Computed values

[HSE06@PBE] β-quartz-type beryllium fluoride: calculated Eg = 10.40 eV
[DFT-PBEsol] zincblende zinc(II) selenide: calculated Eg = 1.24 eV [experiment: band gap = 2.7 eV (p-type)]
[DFT (LDA)] Si2CSn (space group Fmm2), ε_[001] = +2%, uniaxial: calculated Eg = 0.00 eV
[DFT-r2SCAN] AuAl3 (space group P63/mmc): calculated Eg = 0.00 eV
[HSE06@PBE] YAlN2 (space group P3m1), biaxially strained by -1% in the (0001) plane: calculated Eg = 2.88 eV
[HSE06@PBE] CaZn2P2 (space group P-3m1), -3% [0001] uniaxial strain, lateral dimensions fixed: calculated Eg = 1.36 eV
[GLLB-SC] cubic disodium sulfide, external pressure of 4 GPa: calculated Eg = 6.11 eV
[WC] PtCoO2 (space group R-3m): calculated Eg = 0.00 eV [experiment: band gap = 0 eV (delafossite 3R, metallic, no gap)]